(10-10)-oriented Ni3Sn-type Pt3U surface, film 9.8 angstroms in thickness by DFT (LDA) → total magnetic moment per atom 0.26 μB per atom
Ge2H6KRb (Pm) by PET-OMat-S+D3(BJ) (machine-learned potential) → Voigt–Reuss–Hill shear modulus 8.35 GPa, E_VRH 20.67 GPa, maximum zone-centre phonon frequency ω_max of the modelled cell 1718 cm⁻¹, ΔE_mix vs. P21/m KGeH3 and P21/m RbGeH3 2.078 meV per atom, Voigt-Reuss-Hill Poisson ratio ν_VRH 0.237, longitudinal wave speed cL in a polycrystal 3.017 km/s
GeS2 (Fdd2), (010) surface, 15.0 Å film by optB88-vdW → theoretical band-gap energy 1.58 eV; vs experiment: bulk GeS2 (phase not stated): band gap 3.4 eV
MoW2O8 (Amm2), Nb substituting for W (7-fold site), 1 in 6 by BLYP → density of states N(E) averaged over approximately EF ± 0.4 eV 0.246 states/eV per atom
TaV5C6 (C2/m), neutral C vacancy (site 2 of 2), 36-atom cell by DFT-r2SCAN → density of states N(E) averaged over approximately EF ± 0.4 eV 0.524 states/eV per atom
barium stannate (BaSnO3) (R-3) by DFT-r2SCAN → volume 16.2 Å^3/atom; vs experiment: BaSnO3 (Pm-3m): volume 13.87 Å³/atom (diffraction)
manganese silver aluminum sulfide (Mn2Ag2AlS6), (010) film, ≈10-Å-thick layer with the outermost S substituted by Se, indices in the ordered crystal's lattice basis by DFT-r2SCAN → total magnetic moment per atom 0.54 μB per atom
lead telluride (PbTe2) (Pnnm), (001) face, film 9.5 angstroms in thickness by rev-vdW-DF2 → ionization energy 4.54 eV
calcium indium arsenide (CaInAs) (P4/nmm), (110) face, film 11.7 angstroms in thickness by r2SCAN+SOC → E_vac − EF 4.26 eV
Ga8Te5S3 (P3m1), N substituting for S (site 2 of 3), 1 in 9 by r2SCAN+D3(BJ) → substitutional energy 2.99 eV
Mg2SeTe (Cm), indium-on-magnesium substitution (site 4 of 4), 1 out of 16 by DFT-PBEsol (remark: doubtful: it relaxed to a cell whose proportions differ from the given one's by over 8%) → net spin magnetisation per cell 0.889 μ_B, largest on-site spin moment 0.204 μ_B
(11-20)-oriented In4NP3 surface (P3m1), film 10.0 angstroms in thickness by DFT-HSE06 → theoretical lowest direct band-gap energy E_dir 1.238 eV
aluminum carbide (Al2C) (P63/mmc), mercury-on-aluminum substitution, 1 out of 36 by HSEsol+SOC → density of states N(E) averaged over approximately EF ± 0.4 eV 0.076 states/eV per atom
Mg15Sb (P-6m2), neutral Mg vacancy (site 5 of 5), 48-atom cell, Sb-rich by DFT-r2SCAN → energy of formation 0.70 eV
ScGe2 (C2/c), Hf substituting for Sc, 1 in 10 by DFT-PBEsol → substitutional energy 0.11 eV
cobalt digermanide (CoGe2), (100) film, approximately 7 Å thick by HISS+SOC → density of states N(E) averaged over approximately EF ± 0.2 eV 0.358 states/eV per atom
(100)-oriented CaCu2GeSe4 surface (I-42m), film 9.1 angstroms in thickness by DFT (LDA) → ionization energy 4.84 eV
LaCu3S3 (R-3), Sc substituting for La, 1 in 4 by DFT-PBEsol → theoretical largest spacing between adjacent energy levels near the Fermi level 1.055 eV, theoretical energy gap between occupied and unoccupied states 1.055 eV
lanthanum aluminum silicide (La2AlSi) (Pmc21), germanium-on-silicon substitution, 1 out of 8 by DFT-r2SCAN → a-axis length 4.164 angstrom, lattice constant b 6.153 angstrom, c-axis lattice parameter 8.630 angstrom, mean dopant–neighbour distance over the 2 closest atoms 2.625 angstrom, relative change in mean atomic volume 0.183 %
(010)-oriented CdHRb2Sb surface (P21/m), film 9.4 angstroms in thickness by DFT-PBEsol → ionization energy 2.98 eV
cobalt aluminum germanide (Co2Al2Ge) (P-3m1), neutral germanium-on-aluminum antisite, pure-element reservoirs, 30-atom supercell by MACE-MPA-0 (machine-learned potential) → energy of formation 0.39 eV
hafnium nickel gallium antimonide (Hf2Ni2GaSb) (I-42d) by DFT-HSE06 → theoretical band-gap energy 0.61 eV
CNTa4 (C2/m), neutral carbon monovacancy, 36-atom simulation cell by r2SCAN+SOC → density of states N(E) averaged over approximately EF ± 0.4 eV 0.405 states/eV per atom
vanadium rhodium silicide (V5RhSi2) (P-4m2), ruthenium-on-rhodium substitution, 1 out of 4 by AM05 → density of states N(E) averaged over approximately EF ± 0.4 eV 0.667 states/eV per atom